Fe2O(BO3) warwickite (P21/c): theory against experiment

Volume: calculated: r²SCAN+U+rVV10 9.87 Å³/atom; r²SCAN+U 9.96 Å³/atom | measured: 9.83 Å³/atom (diffraction)